compound  symmetry  system  expt.  functional  remark  calculated band gap [eV]
yttrium scandium nitride YSc5N6  P2/m, no. 10  -  -  rVV10  -  0.0
calcium magnesium antimonide CaMg2Sb2  -  thin (0001)-oriented layer, around 8 Å in thickness  -  PBEsol  -  1.4
Ge2N4Sn  P2_1/m, no. 11  (010) face, d_slab = 4.8 Å  -  PBE0@PBE  -  1.4
Cd8SeS3Te4  P3m1  -  -  PBEsol  doubtful: the gap is so narrow that the bands may be crossed or inverted  0.0
MnSiSb2  P3m1  -  -  PBEsol  -  0.0
wurtzite AgBr  P6_3mc, no. 186  (11-20) face, d_slab = 4.4 Å  bulk AgBr (Fm-3m): band gap = 2.68 eV (4.2 K, analysis of the indirect optical absorption edge)  PBE  -  2.2
lithium tantalum sulfide LiTa2S4  P-3m1, no. 164  ultrathin sheet, 1L  -  LDA (VWN)  -  0.0
anti-CdCl2-type Cs2O  -  (11-20) face, d_slab = 8.2 Å  Cs2O (R-3m): band gap = 2.0 eV (n-type)  HSEsol  -  1.7
gallium phosphide GaP  -  thin (110)-oriented layer, approximately 8 Å thick, with Sb on the outermost P sites  -  HSE06  -  0.7
molybdenum chromium nitride Mo3CrN4  P-3m1, no. 164  (10-10) face, d_slab = 9.8 Å  -  r²SCAN  doubtful  0.0
intermetallic LaCuAl3  -  thin (100)-oriented layer, approximately 8 Å thick, with Co on the outermost Cu sites  -  PBEsol  -  0.0
InGaB2Sb4  Cm  -  -  PBEsol  -  0.0
cadmium titanium oxide CdTiO3  R32, no. 155  -  CdTiO3 (Pnma): band gap = 2.8 eV (powder, diffuse reflectance)  PBEsol  -  1.9
vanadium iron cobalt nitride VFeCo2N  Pmmm, no. 47  -  -  revPBE  -  0.0
SbScSe2Te  R3m, no. 160  ultrathin sheet, 1L  -  LDA  -  0.6
C2SiSn  I-42d, no. 122  -  -  HSE06@PBE  -  2.1
M'-type O4TaY  -  (010) face, d_slab = 5.5 Å  bulk O4TaY (P2/c): band gap = 5.1 eV (powder, absorption edge and luminescence excitation)  PBE0@PBE  -  7.3
titanium aluminum silicide Ti2AlSi3  Amm2, no. 38  (010) face, d_slab = 7.2 Å  -  PBE  -  0.0
AlFe2Co3  P-3m1  -  -  PBE  -  0.0
zirconium titanium oxide ZrTiO4  P2_1/m, no. 11  -  ZrTiO4 (alloy, Pbcn): band gap = 3.65 eV (diffuse reflectance at room temperature)  LDA+U  -  3.7
aluminum indium oxide AlInO3  R3c, no. 161  -  -  HSE06@PBE  -  4.0
cubic NSc  -  (110) face, d_slab = 9.6 Å  bulk NSc (Fm-3m): band gap = 0.9 eV  optB88-vdW  -  0.5
chalcopyrite CuInSe2  I-42d, no. 122  (110) face, d_slab = 6.1 Å  bulk CuInSe2 (chalcopyrite, I-42d): band gap = 1.04 eV (300 K)  HSE06  -  1.5
aluminum indium nitride AlInN2  R3m, no. 160  (11-20) face, d_slab = 8.2 Å  Al0.5In0.5N (alloy, wurtzite, P63mc): optical gap = 2.56 eV (film, sputtered on sapphire, degenerate n-type 10^20-10^21 cm-3, Burstein-Moss shifted)  HSE06@PBE  -  1.9